r2SCAN run on wurtzite aluminum nitride, -0.75% biaxial strain in the (11-20) plane finished: unit cell dimension a = 3.093 Å, cell parameter along the c axis = 4.941 Å, mass per unit volume = 3.305 g/cc, average nearest-neighbor distance = 1.880 Å, smallest first-neighbour distance of aluminum = 1.880 Å, maximum distance from Al to its first-shell neighbors = 1.892 Å [expt.: unstrained AlN (P63mc): a = 3.112, c = 4.982 Å (300 K), density 3.255 g/cm³]
r2SCAN run on Ba3SrO4 [Cmmm] finished: average volume per atom = 20.3 Å³ per atom
PBEsol run on CCaNi [P4_2/mmc, tetragonal], on the lattice of CaNiN finished: average nearest-neighbor distance = 1.995 Å, mean C-site bond distance (CN = 2) = 1.756 Å
r2SCAN run on CdPd5Se [P4/mmm, tetragonal] finished: density of states within about 0.2 eV of the Fermi energy = 0.299 states/eV per atom
LDA run on B2 cesium iodide finished: bulk modulus K = 17 GPa [expt.: bulk modulus 12.9 GPa (cesium chloride, single crystal, from stiffness constants)]
HSE06 run on Ge2HfO8Si [Cmmm, orthorhombic] finished: theoretical energy band gap = 4.29 eV
r2SCAN run on F2La2SSe [Imm2, orthorhombic] finished: direction-averaged optical dielectric constant = 5.514, directionally averaged long-wavelength refractive index = 2.348
HSE06+D3(BJ) run on SnPtS2Se2 [C2/m], +1.6% uniaxial strain along [001] (remark: without LO-TO splitting) finished: highest-frequency Γ mode without LO–TO splitting = 336 1/cm
GLLB-SC run on Sr3Se2Te [P-3m1] finished: average electron effective mass = 0.40 m_0
r2SCAN run on BaNi2P2 [I4/mmm, tetragonal], at 3 GPa finished: unit cell dimension a = 3.868 Å, cell parameter along the c axis = 11.86 Å, mass per unit volume = 5.929 g/cc, average nearest-neighbor distance = 2.438 Å, smallest first-neighbour distance of barium = 3.318 Å, maximum distance from Ba to its first-shell neighbors = 4.050 Å [expt.: BaNi2P2 (I4/mmm) at ambient pressure: a = 3.947, c = 11.82 Å]
vdW-DF3-opt1 run on KGeP [P3m1] finished: average volume per atom = 24.7 Å³ per atom
PBEsol run on Ag2InSScSe3 [P1, triclinic] finished: orientationally averaged effective hole mass (harmonic average) = 0.701 m_0, isotropic shear modulus μ (Hill approximation) = 10.15 GPa, modulus of elasticity (Hill average) = 28.65 GPa, Poisson's ratio (Hill) = 0.412, polycrystalline longitudinal elastic wave velocity v_l = 3.621 km/s